First-principles data

According to HSE06, Cu5O4 (space group P-1) has an average volume per atom of 11.1 Å3/atom.
At the r2SCAN+U level, CdFeInTiO6 (space group Pmn2_1) shows an average volume per atom of 12.1 Å3/atom.
At the r²SCAN level, Ti2Si (space group I4/mcm) shows an average volume per atom of 15.4 Å3/atom.
At the r²SCAN level, HfGe (space group Pnma) (spin-paired calculation) shows an average volume per atom of 18.1 Å3/atom.
At the r²SCAN level, La4Sn2O (space group I4/mmm) shows an average volume per atom of 30.1 Å3/atom.
According to r2SCAN+U+rVV10, LiV6OF23 (space group P1) has an average volume per atom of 12.1 Å3/atom.
According to r²SCAN, In2WO3 (space group P-1) has an average volume per atom of 16.2 Å3/atom.
At the r2SCAN+D4 level, ScOBr (space group R-3m) shows an average volume per atom of 17.9 Å3/atom. As measured, ScOBr (Pmmn) has a volume of 20.36 Å³/atom (293 K, diffraction).
According to r2SCAN+U, HfV2O5 (space group Cmcm) has an average volume per atom of 12.3 Å3/atom.
At the r²SCAN level, TiSn3Sb5 (space group Pmmm) shows an average volume per atom of 27.6 Å3/atom.
According to r²SCAN, MoCoSi (space group Imma) has an average volume per atom of 12.0 Å3/atom.
At the r²SCAN level, Li3C2I (space group Cm) shows an average volume per atom of 19.1 Å3/atom.
According to r2SCAN+U, Fe4W2O9 (space group C2) has an average volume per atom of 11.3 Å3/atom.
According to r2SCAN+U, NaLaCu2O4 (space group I4/mmm) has an average volume per atom of 12.3 Å3/atom.
According to r²SCAN, AgAl3As2Se2 (space group P-4m2) has an average volume per atom of 23.8 Å3/atom.
At the r²SCAN level, In2RuO6 (space group P-31m) shows an average volume per atom of 11.7 Å3/atom.
According to r²SCAN, Rb2C2 (space group P-62m) has an average volume per atom of 27.4 Å3/atom.
According to r2SCAN+rVV10, Cs2NaH (space group R-3m) has an average volume per atom of 48.5 Å3/atom.
According to r²SCAN, SmAgUO5 (space group Pca2_1) has an average volume per atom of 15.0 Å3/atom.
At the r²SCAN level, AuSbF2 (space group Cmcm) shows an average volume per atom of 20.7 Å3/atom.
According to r2SCAN+rVV10, Ca2Bi2(PO4)3Cl (space group P1) has an average volume per atom of 14.1 Å3/atom.
According to r2SCAN+rVV10, Bi3O4 (space group P222) has an average volume per atom of 17.7 Å3/atom.
According to r2SCAN+rVV10, AgNiPS4 (space group P1) has an average volume per atom of 18.9 Å3/atom.
According to r²SCAN, FeNiIr2 (space group I-4m2) has an average volume per atom of 12.9 Å3/atom.
At the r²SCAN level, Mn2Pd3 (space group I4/mmm) shows an average volume per atom of 14.8 Å3/atom.
At the r2SCAN+rVV10 level, RhZrTe4 (space group P-3m1) shows an average volume per atom of 27.4 Å3/atom.
At the r2SCAN+U+rVV10 level, MnInO(AsO4) (space group P2_1/c) shows an average volume per atom of 12.0 Å3/atom.
According to r²SCAN, K2LiMnH6 (space group Fm-3m) has an average volume per atom of 12.3 Å3/atom.
According to r²SCAN, Ca2RuO5 (space group I4/mmm) has an average volume per atom of 13.2 Å3/atom.
At the r²SCAN level, Mn2RhPd2 (space group Cmmm) shows an average volume per atom of 14.4 Å3/atom.
At the r2SCAN+rVV10 level, SrAg3GaSe4 (space group Fdd2) shows an average volume per atom of 23.3 Å3/atom.
According to r2SCAN+rVV10, zinc-blende MgSe has an average volume per atom of 26.0 Å3/atom.